Calculated properties

At the DFT (r2SCAN) level, WMo2N3 (P-6m2) ((11-20) plane strained biaxially by +2%) shows an a-axis lattice constant of 2.882 Å, a c of 17.49 Å, a mass density of 11.22 g/cc, a nearest-neighbor distance averaged over all atoms of 2.186 Å, a shortest bond length from Mo to its first coordination sphere of 2.180 Å and a longest Mo–neighbour distance in the first coordination sphere of 2.238 Å.

According to SCAN, AgAl (R-3m) has an electronic density of states near the Fermi level (within about 0.2 eV) of 0.328 states/eV per atom and an average Fermi velocity of 9.308 10⁵ m/s.

At the vdW-DF level, Ti2W2RuCu3 (I4mm) shows an electronic density of states near the Fermi level (within about 0.2 eV) of 0.853 states/eV per atom.

At the DFT (LDA) level, hexagonal CdH2O2 (+4.5% uniaxial strain parallel to [11-20]) shows a cell volume per atom of 9.4 Å3/atom. When unstrained CdH2O2 (Cm) is measured, the volume is 9.85 Å³/atom (diffraction).

According to DFT (PBE), CoPtPdZn (Pmm2) ((100) plane strained biaxially by +1%) has a net magnetization of 0.59 μ_B/atom.

At the DFT (PBE) level, CdZnO2 (R3m) ((10-10) plane strained biaxially by +1.5%) (remark: without LO-TO splitting) shows a top zone-centre optical mode of 500 cm^-1.

According to DFT (PBEsol), Al4PN3 (P-43m) has a lowest ω_opt(Γ) (< 0 if imaginary) of 236.4 cm^-1.

At the DFT (PBE) level, Pd3Ag3Sn2 (Pmm2) shows an electronic density of states near the Fermi level (within about 0.2 eV) of 0.406 states/eV per atom.

According to hybrid DFT (HSE06), ZrWN2 (P-3m1) has a calculated VBM–CBM gap of 0.00 eV.

At the r²SCANh level, Na2S3 (Cmc21) shows a calculated smallest direct gap of 2.302 eV.

At the DFT (PBEsol) level, TaPbGe2 (P-4m2) shows a mass density of 7.820 g/cc, a nearest-neighbor distance averaged over all atoms of 2.577 Å, an a-axis lattice constant of 4.402 Å, a c of 5.846 Å and a ⟨d⟩ from the Ta site to its 4 NNs of 2.502 Å.

According to MACE-MPA-0 (machine-learned potential), NiCuSn2 (P3m1) has a lowest ω_opt(Γ) (< 0 if imaginary) of 46.86 cm^-1.

According to DFT (r2SCAN), L12 Fe3Pd has an electronic density of states near the Fermi level (within about 0.2 eV) of 0.957 states/eV per atom, an average Fermi velocity of 3.118 10⁵ m/s, a DOS spin polarization near E_F of -70.05 % and a maximum site-projected spin moment of 3.041 Bohr magnetons.

At the rev-vdW-DF2 level, Ga2SeS (P-6m2) ((0001) plane strained biaxially by -1.2%) shows a hole eff. mass (directional harmonic avg.) of 0.324 m₀, an energy difference ΔE with respect to the unstrained lattice of 2.798 meV atom⁻¹ and a direction-averaged in-plane stress σ_ip (positive for tension) of -1.503 GPa.

According to hybrid DFT (HSE06), WAs2 (C2/m) has a calculated VBM–CBM gap of 0.00 eV.

According to DFT (PBE), Mg2SnSe3 (P-3m1) (remark: without LO-TO splitting) has a top zone-centre optical mode of 287 cm^-1.